* B2 NiGa [Pm-3m, no. 221]: r²SCAN ħΩ_p 7.4 eV, rms Fermi velocity 0.79 ×10⁶ m/s, ω_log 13 meV, λ-weighted rms phonon frequency √⟨ω²⟩ 15 meV, λ⟨(ħω)²⟩ 110 meV², λ-weighted median phonon energy 13 meV
* C1 N2 Zr3 [P-3m1, no. 164]: r²SCAN ħΩ_p 7.1 eV, rms Fermi velocity 0.91 ×10⁶ m/s, ω_log 34 meV, λ-weighted rms phonon frequency √⟨ω²⟩ 43 meV, λ⟨(ħω)²⟩ 1200 meV², λ-weighted median phonon energy 29 meV
* Ti4Ge3Si [P21/m]: r²SCAN ħΩ_p 2.0 eV, rms Fermi velocity 0.35 ×10⁶ m/s, density of states at the Fermi level for both spins 0.20 per eV per atom, Eliashberg coupling constant λ 0.11, electron-phonon coupling parameter for transport 0.12, energy below which phonons contribute 50% of the transport coupling constant λtr 26 meV
* Mg-Rh-Ir compound MgRhIr2 [Imm2, no. 44]: r²SCAN ħΩ_p 5.6 eV, rms Fermi velocity 0.60 ×10⁶ m/s, ω_log 17 meV, λ-weighted rms phonon frequency √⟨ω²⟩ 19 meV, λ⟨(ħω)²⟩ 94 meV², λ-weighted median phonon energy 17 meV
* scandium selenide (Sc3Se4) [Cmmm, no. 65]: r²SCAN ħΩ_p 3.4 eV, rms Fermi velocity 0.59 ×10⁶ m/s, density of states at the Fermi level for both spins 0.29 per eV per atom, Eliashberg coupling constant λ 0.23, electron-phonon coupling parameter for transport 0.30, energy below which phonons contribute 50% of the transport coupling constant λtr 21 meV
* TiP-type HfP: r²SCAN ħΩ_p 3.3 eV, rms Fermi velocity 0.52 ×10⁶ m/s, ω_log 16 meV, λ-weighted rms phonon frequency √⟨ω²⟩ 24 meV, λ⟨(ħω)²⟩ 150 meV², λ-weighted median phonon energy 14 meV
* CoNiSi4 [P4/mmm]: r²SCAN ħω_p,a 6.0 eV, ωp (E ∥ c) 5.6 eV
* Hf-Pd-Pt-Au compound HfPdPtAu [I-4m2, no. 119]: r²SCAN ħω_p,a 4.4 eV, ωp (E ∥ c) 5.5 eV
* HfI3 [P63/mcm]: PBEsol + spin-orbit coupling ħω_p,a 1.1 eV, ωp (E ∥ c) 3.6 eV
* thulium nickel germanide (TmNiGe3) [Cmmm, no. 65]: r²SCAN ħΩ_p 4.3 eV, rms Fermi velocity 0.72 ×10⁶ m/s, ω_log 11 meV, λ-weighted rms phonon frequency √⟨ω²⟩ 14 meV, λ⟨(ħω)²⟩ 100 meV², λ-weighted median phonon energy 12 meV
* Sc-Pd-Zn compound ScPdZn [Cmcm, no. 63]: r²SCAN ħΩ_p 4.9 eV, rms Fermi velocity 0.55 ×10⁶ m/s, ω_log 15 meV, λ-weighted rms phonon frequency √⟨ω²⟩ 18 meV, λ⟨(ħω)²⟩ 110 meV², λ-weighted median phonon energy 15 meV
* gallium aluminum carbide (GaAl2C) [P63/mmc, no. 194]: r²SCAN ħΩ_p 5.6 eV, rms Fermi velocity 1.05 ×10⁶ m/s, density of states at the Fermi level for both spins 0.15 per eV per atom, Eliashberg coupling constant λ 0.64, electron-phonon coupling parameter for transport 0.55, energy below which phonons contribute 50% of the transport coupling constant λtr 9.7 meV
* HfTi7N8 [Fm-3m]: PBEsol + spin-orbit coupling ħΩ_p 7.1 eV, rms Fermi velocity 0.68 ×10⁶ m/s, ω_log 34 meV, λ-weighted rms phonon frequency √⟨ω²⟩ 42 meV, λ⟨(ħω)²⟩ 1200 meV², λ-weighted median phonon energy 30 meV
* B3 C1 Nb3 [Cmcm, no. 63]: r²SCAN ħΩ_p 4.1 eV, rms Fermi velocity 0.55 ×10⁶ m/s, ω_log 26 meV, λ-weighted rms phonon frequency √⟨ω²⟩ 40 meV, λ⟨(ħω)²⟩ 840 meV², λ-weighted median phonon energy 24 meV
* yttrium nickel phosphide (YNi2P2) [I4/mmm, no. 139]: r²SCAN ħΩ_p 4.2 eV, rms Fermi velocity 0.54 ×10⁶ m/s, density of states at the Fermi level for both spins 0.32 per eV per atom, Eliashberg coupling constant λ 0.28, electron-phonon coupling parameter for transport 0.31, energy below which phonons contribute 50% of the transport coupling constant λtr 19 meV
* kotulskite (PdTe) [P63/mmc]: r²SCAN ħΩ_p 5.7 eV, rms Fermi velocity 0.61 ×10⁶ m/s, density of states at the Fermi level for both spins 0.73 per eV per atom, Eliashberg coupling constant λ 0.80, electron-phonon coupling parameter for transport 0.89, energy below which phonons contribute 50% of the transport coupling constant λtr 10 meV [experiment: electron–phonon coupling constant = 0.7 (polycrystal, by McMillan's formula, McMillan formula from Tc and a Debye temperature of 200 K)]
* LaNiSi2 [Cmcm]: r²SCAN ħΩ_p 4.3 eV, rms Fermi velocity 0.54 ×10⁶ m/s, density of states at the Fermi level for both spins 0.43 per eV per atom, Eliashberg coupling constant λ 0.41, electron-phonon coupling parameter for transport 0.41, energy below which phonons contribute 50% of the transport coupling constant λtr 24 meV
* niobium nitride (Nb4N5) [I4/m, no. 87]: r²SCAN ħΩ_p 5.0 eV, rms Fermi velocity 0.76 ×10⁶ m/s, ω_log 6.5 meV, λ-weighted rms phonon frequency √⟨ω²⟩ 21 meV, λ⟨(ħω)²⟩ 990 meV², λ-weighted median phonon energy 7.3 meV
* Y-Pt-In compound YPtIn [P-62m, no. 189]: PBEsol + spin-orbit coupling ħΩ_p 3.4 eV, rms Fermi velocity 0.34 ×10⁶ m/s, density of states at the Fermi level for both spins 0.81 per eV per atom, Eliashberg coupling constant λ 0.51, electron-phonon coupling parameter for transport 0.53, energy below which phonons contribute 50% of the transport coupling constant λtr 13 meV
* Ti5C4O [R-3m]: r²SCAN ħΩ_p 3.8 eV, rms Fermi velocity 0.36 ×10⁶ m/s, ω_log 35 meV, λ-weighted rms phonon frequency √⟨ω²⟩ 44 meV, λ⟨(ħω)²⟩ 2100 meV², λ-weighted median phonon energy 31 meV
* Y-Ag-Al compound Y3Ag2Al9 [Immm, no. 71]: r²SCAN ħΩ_p 3.1 eV, rms Fermi velocity 0.50 ×10⁶ m/s, density of states at the Fermi level for both spins 0.28 per eV per atom, Eliashberg coupling constant λ 0.26, electron-phonon coupling parameter for transport 0.27, energy below which phonons contribute 50% of the transport coupling constant λtr 17 meV
* Ca-La-Sn compound CaLaSn2 [Amm2, no. 38]: PBEsol + spin-orbit coupling ħΩ_p 2.5 eV, rms Fermi velocity 0.31 ×10⁶ m/s, density of states at the Fermi level for both spins 0.74 per eV per atom, Eliashberg coupling constant λ 0.37, electron-phonon coupling parameter for transport 0.39, energy below which phonons contribute 50% of the transport coupling constant λtr 12 meV
* Ti-Ir-Pt-Zn compound TiIrPtZn [I-4m2, no. 119]: r²SCAN ħΩ_p 5.3 eV, rms Fermi velocity 0.69 ×10⁶ m/s, ω_log 16 meV, λ-weighted rms phonon frequency √⟨ω²⟩ 21 meV, λ⟨(ħω)²⟩ 100 meV², λ-weighted median phonon energy 16 meV
* Mo-Al compound MoAl12 [Im-3, no. 204]: r²SCAN ħΩ_p 3.8 eV, rms Fermi velocity 0.59 ×10⁶ m/s, ω_log 26 meV, λ-weighted rms phonon frequency √⟨ω²⟩ 30 meV, λ⟨(ħω)²⟩ 260 meV², λ-weighted median phonon energy 28 meV